First-principles data

Q: What does DFT (r2SCAN) give for a Hf2TiC3(110) slab (space group I4/mmm) (slab thickness = 9.1 Å)?
A: The DOS near EF (about ±0.2 eV) is 0.141 states/eV per atom.

Q: What does RPBE give for substitutional Ga on the Si site (GaSi) in CePd2Si2 (space group I4/mmm) (doped at 1 in 10, biaxially strained by -1.6% in the (001) plane) (remark: doubtful: it includes the strain energy of another functional's geometry)?
A: The substitution energy is 0.61 eV.

Q: What does HSE06@PBE give for a GaAlP2(11-20) slab (space group R3m) (slab thickness = 7.8 Å)?
A: The electron affinity χ is 3.96 eV.

Q: What does PET-OMat-S (machine-learned potential) give for TiNbGe2Si2 (space group C2)?
A: The minimum optical phonon frequency ω_min at the Γ point (imaginary modes negative) is 127.5 cm⁻¹.

Task: estimate the PBEsol+D3(BJ) result for a neutral Sn vacancy (site 1 of 2) in MgSn3O4 (space group Pmm2) (32-atom cell, from the pure elements) (remark: doubtful: it includes the strain energy of another functional's geometry).
Answer: E_f 3.71 eV

Q: What does DFT (r2SCAN) give for a KSrCO3F(11-20) slab (space group P-6m2) (slab thickness = 10.5 Å)?
A: The surface energy σ is 0.51 J/m².

Task: estimate the DFT-PBEsol result for an ultrathin sheet of BiSb3Te6.
Answer: E_f -0.11 eV/atom

Task: estimate the DFT (r2SCAN) result for an Al2NP(11-20) slab (space group P3m1) (slab thickness = 6.9 Å) (remark: doubtful: it includes the strain energy of another functional's geometry).
Answer: surface energy σ 0.46 J/m²

Experimentally, Y2O3 (cubic, Ia-3) has a density of 5 g/cm³.
Task: estimate the DFT-PBEsol result for Y2O3 (space group Pbcn).
Answer: cell parameter a 8.274 angstrom, lattice parameter b 5.730 angstrom, unit-cell parameter c 5.837 angstrom, ρ 5.421 g/cm^3, mean nearest-neighbour distance 2.223 angstrom and average distance between O and its 4 nearest neighbours 2.282 angstrom

Task: estimate the optB88-vdW result for an orthorhombic platinum silicide(100) slab (space group Pnma) (slab thickness = 11.1 Å) (remark: doubtful: it includes the strain energy of another functional's geometry).
Answer: surface energy σ 1.66 J/m²

Q: What does DFT-PBEsol give for the (010) surface of C54 TiSi2 (space group Fddd) (10.2 Å film)?
A: The mean nearest-neighbour distance is 2.506 angstrom, the z_max − z_min of the slab's atomic positions is 9.263 angstrom and the minimum interatomic distance is 2.482 angstrom.

Q: What does DFT-PBEsol give for Au3AsS3 (space group R3c)?
A: The elastic modulus C33 is 51.08 GPa, the elastic modulus C44 is 13.63 GPa, the maximum zone-centre vibrational frequency of the computational cell is 366.2 cm⁻¹, the Hill-averaged Poisson ratio is 0.357, the speed of sound (longitudinal, polycrystalline) is 2.420 km/s and the aggregate shear-wave velocity VS is 1.142 km/s.

In the lab, Ti (P63/mmc) shows a mean surface energy of 1.7 J/m².
Task: estimate the PW91 result for an alpha-titanium(0001) slab (slab thickness = 11.5 Å) (remark: doubtful: it includes the strain energy of another functional's geometry).
Answer: surface energy σ 2.08 J/m²

When BiFeO3 (R3c) is measured, the ordered moment is 3.9 μB (for Fe, give or take 0.2, including the spin that spreads onto neighbouring oxygen, at 5 K, by inelastic neutron scattering, on a single crystal).
Task: estimate the DFT-PBE result for rhombohedral bismuth ferrite.
Answer: highest spin magnetic moment among all atomic sites 3.703 μB

Q: What does MACE-MPA-0 (machine-learned potential) give for Pd2PtNi12 (space group C2/m)?
A: The E_f is 0.05 eV/atom.

Measurements on ZrGeO4 (I41/a) find a volume of 10.41 Å³/atom (diffraction).
Task: estimate the MACE-MPA-0 (machine-learned potential) result for ZrGeO4 (space group Pmn21).
Answer: mean atomic volume 18.8 Å³/atom